LiAgF2 [Cm], -2.4% strain applied along the [100] axis by DFT (PBEsol) -> energy relative to the unstrained cell 1.135 meV/atom, uniaxial stress, positive in tension -1.200 GPa
In3AlGa2P6 [P31m] by DFT (PBEsol) -> lowest optical phonon at the zone centre (negative if imaginary) 62.72 cm⁻¹
Ta2WCN2 [Pm], biaxially strained by +2.4% in the (010) plane by DFT (PBE) -> density of states within about 0.2 eV of the Fermi level 0.148 states/eV per atom, energy relative to the unstrained cell 25.70 meV/atom, mean in-plane stress, positive in tension 14.95 GPa
HfZrGe2Se8 [C222] by DFT (PBE) (remark: doubtful: it includes the strain energy of another functional's geometry) -> formation energy -0.5 eV/atom
hexagonal InGaO3 [P63/mmc], -3% biaxial strain in the (11-20) plane by DFT-LDA -> strain normal to the (11-20) plane 3.497 %
Cr3NbN4 [P4/mmm] by MACE-MPA-0 (machine-learned potential) -> elastic constant C44 24.76 GPa, Poisson's ratio (Hill average) 0.357, longitudinal speed of sound in a polycrystal 6.018 km/s, transverse speed of sound in a polycrystal 2.834 km/s, elastic Debye temperature 448.3 K
CoSe [Cmcm] by DFT (PBE) -> volume 15 Å³/atom [experimental value: CoSe (P63/mmc): volume 15.12 Å³/atom (diffraction)]
HfTi3O8 [C2/m], +2% biaxial strain in the (100) plane by GFN1-xTB (tight binding) -> hole mass (harmonic mean over directions) 0.794 m_e, energy relative to the unstrained cell 5.757 meV/atom, mean in-plane stress, positive in tension 4.754 GPa
Al8P5As3 [Pm] by SevenNet-l3i5 (machine-learned potential) -> shear modulus (Hill average) 37.23 GPa, Young's modulus (Hill average) 96.54 GPa
BeO [P4_2/mnm] by GW (G0W0 from PBE) -> calculated smallest direct gap 9.836 eV [experimental value: BeO (P63mc): band gap 10.4 eV]
TiCo2Ni [P4/mmm] by DFT (PBEsol) -> lattice constant a 3.549 Å, lattice constant c 3.539 Å, density 8.363 g/cm³, mean distance to the nearest neighbour 2.506 Å, shortest distance from Co to its first shell of neighbours 2.506 Å, longest distance from Co to its first shell of neighbours 2.509 Å
MnGeO3 ilmenite, +1% strain applied along the [0001] axis by DFT (PBEsol) -> calculated smallest direct gap 1.071 eV
Pb2HfTiO6 [Pmm2] by hybrid DFT (HSE06) -> calculated band gap 3.6 eV
PbSnBi2 [R3m] by DFT (r2SCAN) -> calculated band gap 0.0 eV
SnSi3Ge4 [Amm2], biaxially strained by +1.2% in the (001) plane by GFN1-xTB (tight binding) -> volume 24 Å³/atom
CoNi3Si8 [Pmmm], biaxially strained by -1% in the (001) plane by PET-MAD-S 1.6 (machine-learned potential) -> lowest optical phonon at the zone centre (negative if imaginary) 146.5 cm⁻¹
NbAs2 [I4/mmm] by PBE+D3(BJ) -> density of states within about 0.2 eV of the Fermi level 0.460 states/eV per atom
ideal beta-cristobalite GeO2 by DFT (PBEsol) -> density 2.767 g/cm³ [experimental value: GeO2 (rutile, P42/mnm): density 6.2777 g/cm³ (298 K, X-ray density)]
MnFePd3Ni3 [Pmmm], under 4.5 GPa pressure by DFT (PBEsol) -> magnetic moment 1.2 μB/atom
Mg2AlVO6 [Cc] by PBEsol0 -> calculated band gap 5.3 eV
Ca2Bi2O5 [P21/c] by MACE-MPA-0 (machine-learned potential) -> lowest optical phonon at the zone centre (negative if imaginary) -104.3 cm⁻¹
Ba2Hf2N3F3 [P4mm] by PET-MAD-S 1.6 (machine-learned potential) (remark: doubtful: it relaxed to a cell whose proportions differ from the given one's by over 8%; without LO-TO splitting) -> highest zone-center phonon 867 cm-1
1T-CrSe2, biaxially strained by +1.5% in the (0001) plane by rev-vdW-DF2 -> lattice constant a 3.539 Å, lattice constant c 5.569 Å, density 5.773 g/cm³, mean distance to the nearest neighbour 2.489 Å, shortest distance from Se to its first shell of neighbours 2.489 Å, longest distance from Se to its first shell of neighbours 2.489 Å [experimental value: unstrained CrSe2 (octahedral coordination, P-3m1): a = 3.399, c = 5.915 Å]
GaAlO3 [R3m] by HSE06@PBE -> calculated band gap 3.6 eV [experimental value: GaAlO3 (alloy, R-3c): band gap 6.45 eV (film, XPS energy-loss onset)]